Simulation summary

DFT-HSE06 gives Lu2Mn2O7 (Fd-3m) a magnetic moment per atom of 0.5 μ_B/atom. Experimentally, Lu2Mn2O7 (Fd-3m) has a saturation moment per atom of 0.4727 μB (powder, 5 K, magnetization versus field). DFT-r2SCAN gives palladium titanium selenide (Pd₁₅TiSe₃₂) (P1, #1) (remark: the magnetic order is undecided) a magnetic moment per atom of 0.0 μ_B/atom. r2SCANh predicts that Ca₁₂Bi₇Ge₁₂SbO₄₈ (R3̄, #148) has a magnetic moment per atom of 0.0 μ_B/atom. DFT-r2SCAN predicts that strontium lutetium oxide (Sr₃Lu₄O₉) (R3, #146) has a magnetic moment per atom of 0.0 μ_B/atom.